Simulation summary

With WC, we obtain for TiCu2Al (Fm-3m) a N(E) within ~0.2 eV of EF of 0.419 states/eV per atom and an average Fermi velocity of 5.035 10⁵ m/s.
With r2SCAN, we obtain for Pd (+0.75% biaxial strain parallel to (001)) a N(E) within ~0.2 eV of EF of 2.059 states/eV per atom, an average Fermi velocity of 2.886 10⁵ m/s, a Drude plasma energy ħω_p averaged over directions of 7.266 eV, an ab-plane unscreened plasma frequency of 7.271 eV, a Drude plasma energy ħω_p along the c axis of 7.255 eV and an orientation-averaged ρλ product of 4.460 10⁻¹⁶ Ω m². Experimentally, unstrained Pd (Fm-3m) has a plasma energy of 5.46 eV (Drude fit by eye to infrared optical constants), a plasma energy of 5.5 eV and a plasma energy of 5.67 eV (from infrared Drude fit, optical).
With PBE, we obtain for VCl2 (Fm-3m) a N(E) within ~0.2 eV of EF of 0.815 states/eV per atom, an average Fermi velocity of 1.861 10⁵ m/s, a degree of spin polarisation around EF of 100 % and a highest spin magnetic moment among all atomic sites of 2.708 μB.
Calculations on AlB2-type NbB2 (P6/mmm, No. 191) (ε_[11-20] = +2%, uniaxial) with PBEsol yield a N(E) within ~0.2 eV of EF of 0.330 states/eV per atom, an average Fermi velocity of 8.188 10⁵ m/s, a Drude plasma energy ħω_p averaged over directions of 8.304 eV, an orientation-averaged ρλ product of 6.337 10⁻¹⁶ Ω m², an E_strain of 5.939 meV per atom and a uniaxial normal stress (compression negative) of 10.24 GPa.
Calculations on NbTa2CN2 (P-6m2, No. 187) with PBEsol yield a N(E) within ~0.2 eV of EF of 0.395 states/eV per atom, a shear modulus (VRH average) of 217.8 GPa, a Young's modulus (Voigt–Reuss–Hill average) of 536.6 GPa, a C11 of 606.9 GPa, a C12 of 208.2 GPa and a C13 of 137.3 GPa.
With PBE+D3(BJ), we obtain for monteponite (CdO) (ε_[111] = +2.4%, uniaxial) a N(E) within ~0.2 eV of EF of 0.041 states/eV per atom.
With LDA, we obtain for TaCo2Al (P4/mmm) a N(E) within ~0.2 eV of EF of 0.688 states/eV per atom and an average Fermi velocity of 3.863 10⁵ m/s.
With PBE, we obtain for breithauptite (NiSb) (at p = 5 GPa) a N(E) within ~0.2 eV of EF of 0.467 states/eV per atom.
With r2SCAN, we obtain for B2 AlSc a N(E) within ~0.2 eV of EF of 0.369 states/eV per atom, an average Fermi velocity of 5.055 10⁵ m/s, a Drude plasma energy ħω_p averaged over directions of 3.667 eV and an orientation-averaged ρλ product of 19.63 10⁻¹⁶ Ω m².
With LDA, we obtain for Zn3Ni (P4/mmm, No. 123) a N(E) within ~0.2 eV of EF of 0.350 states/eV per atom and an average Fermi velocity of 6.781 10⁵ m/s.
Calculations on NbC (Pm-3m, No. 221) (in the NbO lattice) with r2SCAN yield a N(E) within ~0.2 eV of EF of 0.921 states/eV per atom.
With r2SCAN, we obtain for AlB2-type YB2 (P6/mmm, No. 191) a N(E) within ~0.2 eV of EF of 0.288 states/eV per atom, an average Fermi velocity of 6.475 10⁵ m/s, a Drude plasma energy ħω_p averaged over directions of 5.211 eV, an ab-plane unscreened plasma frequency of 5.405 eV, a Drude plasma energy ħω_p along the c axis of 4.800 eV and an orientation-averaged ρλ product of 12.24 10⁻¹⁶ Ω m².